Simulation summary

Calculations on KAgH₃ (I4/mmm) with evGW0@r2SCAN yield a theoretical band gap of 1.07 eV.
With LDA, we obtain for MgIr₂Ga₂ (P4/mbm) (at 1.5 GPa) a volume of 14.6 Å³/atom.
Calculations on C₄H₈N₃O₄As (P1) with rVV10 (remark: doubtful) yield a mean electron effective mass of 4.56 m_e.
Calculations on Ca2Al3GaTe8 (C2) with r2SCAN yield a formation energy of -0.86 eV/atom.
With PBEsol, we obtain for Ti₆Ge₂Pt (P-62m) an elastic constant C33 of 171.7 GPa, an elastic constant C44 of 90.83 GPa, a Poisson's ratio (Hill average) of 0.301, a longitudinal speed of sound in a polycrystal of 5.749 km/s, a transverse speed of sound in a polycrystal of 3.070 km/s and an elastic Debye temperature of 404.9 K.
As measured, Fe0.75Pt0.25 (Pm-3m) has a saturation moment per atom of 2.15 μB. Calculations on Fe₃Pt (P2/m) with HSE06 yield a net magnetic moment of 2.38 μB/atom.
With PBEsol, we obtain for Ti₂CoPd₂Si₄ (P-3m1) ([11-20] axis strained by +1.6%, remaining dimensions unchanged) a theoretical band gap of 0.00 eV.
Calculations on Ag₉Li (Pmmm) with HSE06 yield a volume of 17.5 Å³/atom.
Calculations on LaGaN2 (P3121) (-1.2% uniaxial strain along [0001]) with PBEsol yield a volume of 14.8 Å³/atom.
With HLE17, we obtain for CH₃SiNO (Pnma) (+1% biaxial strain parallel to (001)) a theoretical band gap of 6.89 eV.
With HSE06, we obtain for MnFe₅GeGa (Amm2) a density of states within about 0.2 eV of the Fermi level of 0.316 states/eV per atom, a spin polarisation near the Fermi level of -16.62 % and a largest spin moment on one atom of 3.990 μB.
With MS-PBEl, we obtain for Ni₄PtAl₅ (P4/mmm) a density of states within about 0.2 eV of the Fermi level of 0.403 states/eV per atom.
With PBEsol, we obtain for Zn₃SeTe₂ (C2/c) a formation energy of -0.23 eV/atom.
With GFN1-xTB (tight binding), we obtain for In₂Al₃P₅ (R3m) a volume of 23.4 Å³/atom.
With revPBE0, we obtain for C₄H₂₄Cl₂N₈NiO₈Se₄ (P-1) (using the C₄H₂₄Cl₂N₈NiO₈S₄ cell parameters) a net magnetic moment of 0.04 μB/atom.
With PET-MAD-S 1.6 (machine-learned potential), we obtain for CsRbMgPb (Ama2) a formation energy of -0.21 eV/atom.
In experiments on unstrained RbVBr3 (hexagonal, P63/mmc), the ordered moment is 1.5 μB (for V, extrapolated to 0 K). Calculations on RbVBr₃ (P6₃/mmc) (ε_[1-100] = -1.5%, uniaxial) with PBEsol yield a largest spin moment on one atom of 2.589 μB, an energy relative to the unstrained cell of 0.608 meV/atom and a uniaxial stress, positive in tension of -0.412 GPa.
Calculations on Zr4O4TeS3 (I4mm) with rev-vdW-DF2 yield a formation energy of -2.56 eV/atom.
Experiment gives MgTiO3 (R-3) a static permittivity of 16. Calculations on LiNbO3-type MgTiO3 (R3c) with PBEsol yield a static dielectric constant of 23.6.
With HSEsol, we obtain for YAgSe₂ (P-42₁m) a theoretical band gap of 1.79 eV.
With PET-MAD-S 1.6 (machine-learned potential), we obtain for ScIn3N4 (P-43m) a bulk modulus of 135 GPa.
With GW (G0W0 from r2SCAN), we obtain for LiAg₂PSe₄ (I-4) a theoretical band gap of 2.04 eV.
Calculations on CoPt₃Al₂ (P4mm) with PBEsol (remark: doubtful) yield a spin polarisation near the Fermi level of -33.11 % and a largest spin moment on one atom of 0.544 μB.
Calculations on MgAg₅P (P4/mmm) with r2SCAN yield a theoretical band gap of 0.00 eV.
Calculations on Ga₇AlP₄Bi₄ (R3m) with PBEsol yield a formation energy of -0.05 eV/atom.
With AM05, we obtain for LiAg2NbSe4 (P-42m) (remark: without LO-TO splitting) a highest zone-center phonon frequency of 408 cm-1.
Calculations on Cs₄MgCdSn₂ (Cm) with PBEsol (remark: doubtful: the gap is so narrow that the bands may be inverted) yield a mean electron effective mass of 0.38 m_e.
With LDA, we obtain for RbZn4As3 (P4/mmm) (remark: without LO-TO splitting) a highest zone-center phonon frequency of 233 cm-1.
Calculations on Cr (Im-3m) (-0.5% biaxial strain parallel to (001)) with PBEsol (remark: doubtful: two programs disagree under PBEsol) yield an extinction coefficient at 589 nm of 4.197 and an extinction coefficient at 193 nm of 1.855.
Calculations on C₆Cl₂N₂S₄ (P2₁/c) with HSEsol yield a theoretical band gap of 1.29 eV.
With r2SCAN+D3(BJ), we obtain for Sn₂S₃Se (P-1) (ε_biax = -3.6% in the (001) plane, all other strains zero) (remark: doubtful) a mean electron effective mass of 0.34 m_e.
With PBEsol, we obtain for Bi₆O₈S (R-3) a mean electron effective mass of 0.39 m_e.